## ordered W₀.₅Mo₀.₅S₃ (P4/mmm)
PET-MAD-S 1.6 (machine-learned potential) results
elastic constant C44: 14.93 GPa

## Ca2CdCuS4 (P4/mmm)
PET-OMAD-S (machine-learned potential) results
elastic constant C44: 21.21 GPa
Poisson's ratio (Hill average): 0.293
longitudinal speed of sound in a polycrystal: 5.356 km/s
transverse speed of sound in a polycrystal: 2.896 km/s
elastic Debye temperature: 355.1 K

## ω-Ta
DFT (PBE) results
elastic constant C44: -5.57 GPa

## Bi₂O₂BrI (P4mm)
MACE-MPA-0+D3(BJ) (machine-learned potential) results
elastic constant C44: 20.22 GPa
Poisson's ratio (Hill average): 0.187

## Bi₂O₂Te (I4/mmm), on the lattice of Bi2O2Se
MACE-MPA-0 (machine-learned potential) results
elastic constant C44: 44.63 GPa

## GaIn₂As₃ (P3m1)
PET-OMat-S (machine-learned potential) results
elastic constant C44: 24.50 GPa
Poisson's ratio (Hill average): 0.275
Vickers hardness (empirical estimate): 4.112 GPa
longitudinal speed of sound in a polycrystal: 4.097 km/s
transverse speed of sound in a polycrystal: 2.282 km/s
elastic Debye temperature: 249.9 K

## CuPtCoFe₅ (P4/mmm)
SevenNet-0 (machine-learned potential) results
elastic constant C44: 71.76 GPa
Poisson's ratio (Hill average): 0.429

## Ca₂K₂AsP (P4mm)
MACE-MPA-0 (machine-learned potential) results
elastic constant C44: 4.59 GPa
Poisson's ratio (Hill average): 0.311
longitudinal speed of sound in a polycrystal: 4.013 km/s
transverse speed of sound in a polycrystal: 2.102 km/s
elastic Debye temperature: 220.7 K

## NiPtSi (F4̄3m)
DFT (PBEsol) results
elastic constant C44: 61.68 GPa

## Hg₆S₅Se (P3m1)
DFT (LDA) results
remark: doubtful
elastic constant C44: 13.29 GPa
Poisson's ratio (Hill average): 0.394
longitudinal speed of sound in a polycrystal: 3.279 km/s
transverse speed of sound in a polycrystal: 1.372 km/s
elastic Debye temperature: 157.2 K

## VTaN₂ (P6̄)
PET-OMat-S (machine-learned potential) results
elastic constant C44: 154.3 GPa

## body-centered cubic W
DFT (LDA) results
elastic constant C44: 150.5 GPa
Poisson's ratio (Hill average): 0.294
longitudinal speed of sound in a polycrystal: 5.258 km/s
transverse speed of sound in a polycrystal: 2.838 km/s
elastic Debye temperature: 379.2 K
measured: C44 160.7 GPa (single crystal, 300 K, adiabatic), Poisson's ratio 0.28 (polycrystal, 295 K), longitudinal speed of sound 5410 m/s (polycrystal, drawn), transverse speed of sound 2.865 km/s (bcc, polycrystal, powder-sintered, density 18.780 g/cm3), Debye temperature 400 K (low-temperature value)

## Ga3As2P (P3m1), on the lattice of In3As2P
GFN1-xTB (tight binding) results
elastic constant C44: 22.75 GPa
Poisson's ratio (Hill average): 0.155
longitudinal speed of sound in a polycrystal: 3.876 km/s
transverse speed of sound in a polycrystal: 2.476 km/s
elastic Debye temperature: 268.3 K

## Mn₃CdSe₄ (P3m1)
MACE-MPA-0 (machine-learned potential) results
elastic constant C44: 12.01 GPa
Poisson's ratio (Hill average): 0.356
longitudinal speed of sound in a polycrystal: 3.660 km/s
transverse speed of sound in a polycrystal: 1.730 km/s
elastic Debye temperature: 192.0 K

## MgCo4S6 (R-3)
PET-OMat-S (machine-learned potential) results
elastic constant C44: 56.94 GPa
Poisson's ratio (Hill average): 0.286
longitudinal speed of sound in a polycrystal: 6.316 km/s
transverse speed of sound in a polycrystal: 3.457 km/s
elastic Debye temperature: 474.7 K

## Al₈P₂As₃Sb₃ (P3m1)
MACE-MPA-0 (machine-learned potential) results
elastic constant C44: 28.84 GPa
Poisson's ratio (Hill average): 0.310
Vickers hardness (empirical estimate): 4.699 GPa
longitudinal speed of sound in a polycrystal: 5.583 km/s
transverse speed of sound in a polycrystal: 2.930 km/s
elastic Debye temperature: 334.3 K

## HgGeSb₂ (R3m)
MACE-MPA-0 (machine-learned potential) results
elastic constant C44: 9.48 GPa

## Co₂Cu₃AgSb₂ (R3m)
MACE-MPA-0 (machine-learned potential) results
elastic constant C44: 18.48 GPa

## TlYO₃ (R32)
SevenNet-0 (machine-learned potential) results
elastic constant C44: 35.57 GPa
Poisson's ratio (Hill average): 0.359
longitudinal speed of sound in a polycrystal: 4.713 km/s
transverse speed of sound in a polycrystal: 2.212 km/s
elastic Debye temperature: 300.3 K

## Mg3SeTe2 (P3m1)
PET-OMAD-S (machine-learned potential) results
elastic constant C44: 9.82 GPa
Poisson's ratio (Hill average): 0.364
longitudinal speed of sound in a polycrystal: 3.767 km/s
transverse speed of sound in a polycrystal: 1.743 km/s
elastic Debye temperature: 186.5 K

## Re₃P (I4̄2m)
MACE-MPA-0 (machine-learned potential) results
elastic constant C44: 99.70 GPa
Poisson's ratio (Hill average): 0.377
longitudinal speed of sound in a polycrystal: 5.373 km/s
transverse speed of sound in a polycrystal: 2.386 km/s
elastic Debye temperature: 332.7 K

## Y₂GdN₃ (P3̄m1)
DFT (PBEsol) results
elastic constant C44: 123.8 GPa
largest spin moment on one atom: 6.787 μB
Poisson's ratio (Hill average): 0.206
longitudinal speed of sound in a polycrystal: 6.785 km/s
transverse speed of sound in a polycrystal: 4.128 km/s
elastic Debye temperature: 556.6 K

## AgZrSiAs (P4/nmm)
SevenNet-l3i5 (machine-learned potential) results
elastic constant C44: 35.78 GPa

## SnPbSSe (R3m)
PET-OMAD-S (machine-learned potential) results
elastic constant C44: 44.40 GPa
Poisson's ratio (Hill average): 0.298
longitudinal speed of sound in a polycrystal: 3.491 km/s
transverse speed of sound in a polycrystal: 1.874 km/s
elastic Debye temperature: 210.3 K

## CuRb₄AsBr₃ (P6̄m2)
PET-OMat-S (machine-learned potential) results
elastic constant C44: 0.92 GPa

## PbZrCa₂O₆ (P4/mmm)
MACE-MPA-0 (machine-learned potential) results
elastic constant C44: 46.13 GPa
Poisson's ratio (Hill average): 0.302
longitudinal speed of sound in a polycrystal: 6.513 km/s
transverse speed of sound in a polycrystal: 3.469 km/s
elastic Debye temperature: 469.5 K

## ZnCa₂O₂Cl₂ (I4/mmm)
SevenNet-0 (machine-learned potential) results
elastic constant C44: 24.96 GPa
Poisson's ratio (Hill average): 0.284
longitudinal speed of sound in a polycrystal: 5.468 km/s
transverse speed of sound in a polycrystal: 3.005 km/s
elastic Debye temperature: 389.4 K

## Zn₃SeTe₂ (I4̄m2)
SevenNet-0 (machine-learned potential) results
elastic constant C44: 22.72 GPa
Poisson's ratio (Hill average): 0.339
longitudinal speed of sound in a polycrystal: 3.589 km/s
transverse speed of sound in a polycrystal: 1.773 km/s
elastic Debye temperature: 196.2 K

## Be₄CdS₄Te (R3m)
MACE-MPA-0 (machine-learned potential) results
elastic constant C44: 27.14 GPa

## YSi₂ (P6/mmm), on the lattice of YGa2
DFT (PBEsol) results
elastic constant C44: 32.91 GPa

## TaLi₂SbO₆ (R3)
MACE-MPA-0 (machine-learned potential) results
elastic constant C44: 109.5 GPa
Poisson's ratio (Hill average): 0.199
longitudinal speed of sound in a polycrystal: 6.252 km/s
transverse speed of sound in a polycrystal: 3.833 km/s
elastic Debye temperature: 569.3 K

## B2 CsI
MS2 results
elastic constant C44: 5.98 GPa
measured: C44 6.29 GPa (CsCl type, single crystal, 298 K, adiabatic)